## A15 Nb3Pt (Pm-3n)
DFT-r2SCAN results
lattice parameter a: 5.171 angstrom
experimental value: a = 5.155 Å

## FrMnBr3 (P63/mmc), (10-10) facet, 13.2 Å thick film
HSE12s results
remark: not the ground state
EA: 1.56 eV

## Fe5Mn2Ni5 (C2/m)
MEAM (force field) results
elastic-constant Debye temperature TD: 406.1 K

## A15 Nb3Ge (Pm-3n)
mBEEF results
DOS near EF (about ±0.4 eV): 1.044 states/eV per atom

## zircon-type hafnium(IV) silicate, silicon-site gold (Au_Si), 1-in-6 replacement
DFT-PBEsol results
computed largest Eg near the Fermi energy: 2.226 eV
computed gap between the highest occupied and lowest unoccupied levels: 0.176 eV
experimental value: undoped HfSiO4 (amorphous): band gap 6.0 eV

## Al2BPAs2 (P3m1), aluminum-site cadmium (Cd_Al) (next to 3 As and 1 P), 1-in-8 replacement
DFT-PBEsol results
substitution energy: 1.47 eV

## Ag7In3 (P-1), neutral Ag vacancy (site 1 of 4), 30-atom cell
DFT-r2SCAN results
DOS near EF (about ±0.4 eV): 0.289 states/eV per atom

## YFe2BSi (I4mm), neutral silicon antisite on the boron site (Si_B), relative to the pure elements, supercell of 25 atoms
DFT-r2SCAN results
defect formation energy: -0.46 eV